Simulation summary

1. Ni1 Pt1 Y1 [Imma]: GGA-PBEsol lowest optical phonon frequency at Γ (imaginary shown as negative) 65.70 cm^-1, electron-phonon coupling constant λ 0.195, electronic MFP λ_e (T = 300 K) 8.438 nm
2. S2 Se1 Te2 Zn5 [R3m]: GGA-PBEsol elastic tensor component C13 36.45 GPa, elastic tensor component C33 117.2 GPa, elastic tensor component C44 23.13 GPa, ν (Hill average) 0.304, polycrystalline longitudinal elastic wave velocity v_l 4.340 km s⁻¹, transverse acoustic velocity v_T in polycrystalline form 2.305 km s⁻¹
3. Na3MnH6 [R-3], -2.4% biaxial strain in the (11-20) plane: HSE lowest optical phonon frequency at Γ (imaginary shown as negative) 70.64 cm^-1
4. Ge1 In2 S4 Sn1 [P2/m]: HSE (remark: without LO-TO splitting) highest Γ-point phonon frequency 221 cm^-1
5. Ni1 V5 [Cmmm]: HSE near-Fermi-level density of states (DOS, window half-width ≈ 0.2 eV) 0.672 states/eV per atom
6. Ba1 O1 Te1 Zn1 [P3m1]: r²SCAN+rVV10 theoretical energy gap 2.4 eV
7. Ga1 Mg1 Ru1 [Pmmm], under biaxial strain of +1.6% in the (100) plane: HISS lowest optical phonon frequency at Γ (imaginary shown as negative) 150.1 cm^-1
8. Ag1 Ni3 Ru2 [P4/mmm], with the lattice vectors of Fe2Ni3Ag: r²SCAN (remark: doubtful: it relaxed to a cell whose proportions differ from the given one's by over 8%) near-Fermi-level density of states (DOS, window half-width ≈ 0.2 eV) 1.183 states/eV per atom
9. Ni6 Sn1 V1 [P4/mmm]: HSE elastic tensor component C33 282.5 GPa, elastic tensor component C44 108.0 GPa, ν (Hill average) 0.303, polycrystalline longitudinal elastic wave velocity v_l 5.930 km s⁻¹, transverse acoustic velocity v_T in polycrystalline form 3.155 km s⁻¹, elastic Debye temperature θ_D 463.0 K
10. Al2 C4 Ta1 Ti5 [P-3m1]: optPBE-vdW E_form -0.8 eV per atom
11. Al2 In1 P3 [I-4m2], under biaxial strain of +1% in the (001) plane: DD-PBE0 theoretical direct gap E_g,dir 2.396 eV
12. In1 N2 Sc1 [Pmmn], -3% [001] uniaxial strain, lateral dimensions fixed: r²SCAN avg. NN distance r_NN 2.235 Å, shortest Sc–neighbor distance in the first coordination shell 2.203 Å, longest Sc–X distance (X = first-shell neighbor) 2.300 Å
13. N1 O1 Sb1 [Cc], under biaxial strain of -0.5% in the (001) plane: r²SCAN ΔE vs. the undeformed cell 0.098 meV atom⁻¹, average in-plane stress (tensile positive) -0.147 GPa
14. Cl3 Si1 [R-3], P = 6 GPa: rVV10 lowest optical phonon frequency at Γ (imaginary shown as negative) 61.80 cm^-1
15. B1 Ni2 [I4/mcm]: HSE volume per atom 9 Å3/atom [lab value: volume = 8.82 Å³/atom (diffraction)]
16. Al1 As1 Ca1 [I4/mmm]: GGA-PBEsol ρ_calc 3.767 g/cm^3, avg. NN distance r_NN 2.865 Å, a 4.151 Å, length of lattice vector c 14.53 Å, avg. NN distance at the Al site (8 neighbors) 2.872 Å